formula & symmetry & system & theory & remark & result & experimental value \\
\hline
Ca1 Cl6 Zr1 & Fm-3m & - & GW (G0W0@r²SCAN) & - & calculated band gap E$_{g}$ 6.21 eV & - \\
Cr1 Cu2 S4 & P-42m & (001) biaxial strain, ε = -2% & rVV10 & - & E$_{strained}$ − E$_{unstrained}$ 6.338 meV atom⁻¹; mean in-plane normal stress in the tension-positive convention -2.562 GPa & - \\
alpha-carbon monoxide & P2$_{1}$3 & P = 0.5 GPa & LDA & - & volume 15.1 Å^3/atom & - \\
In2 N6 Sc3 Y1 & P3m1 & - & HSE06 & - & calculated band gap E$_{g}$ 1.53 eV & - \\
Al1 Ga1 In2 N4 & P3m1 & - & HSE06 & - & calculated band gap E$_{g}$ 1.52 eV & - \\
Ag6 Si1 & C2/m & - & SG4 & - & volume 16.3 Å^3/atom & - \\
Al2 Bi3 Ga2 P1 & P3m1 & - & r2SCAN & - & heat of formation -0.09 eV atom⁻¹ & - \\
Mg1 Nb2 Rh3 & P4/mmm & - & HISS & - & wavenumber of the lowest-lying optical phonon at the Brillouin zone centre (negative if imaginary) 85.48 cm^-1 & - \\
Ge1 K2 Mg1 S4 & I-42m & - & r2SCAN & - & m$_{e}$* 0.74 m_0 & - \\
Cu1 Na1 S1 & P6$_{3}$/mmc & - & PBEsol & - & θ$_{D}$ from elastic constants 349.0 K & - \\
C2 Cr2 Sr1 & I4/mmm & +1% biaxial strain parallel to (001), zero out-of-plane strain & r2SCAN & - & wavenumber of the lowest-lying optical phonon at the Brillouin zone centre (negative if imaginary) 71.19 cm^-1 & - \\
Sn1 Ti2 & P6$_{3}$/mmc & (0001) biaxial strain, ε = -3% & PBEsol & - & volume 16.8 Å^3/atom & unstrained Sn1 Ti2 (P63/mmc): volume 17.81 Å³/atom (diffraction) \\
Pb1 Se6 Si2 Sn1 & P312 & - & HLE17 & doubtful & m$_{e}$* 0.60 m_0 & - \\
Ba1 Ge1 Li2 S2 Se2 & Fmm2 & lattice parameters set to Li$_{2}$PbGeSe$_{2}$S$_{2}$ values & GW (G0W0@PBEsol) & - & calculated minimum vertical band gap 3.007 eV & - \\
Si5 Zn3 & R-3m & - & HSE06 & - & density of states within about 0.2 eV of the Fermi energy 0.344 states/eV per atom & - \\
C2 Ge3 Sn1 & P3m1 & - & LDA (VWN) & - & density of states within about 0.2 eV of the Fermi energy 0.125 states/eV per atom & - \\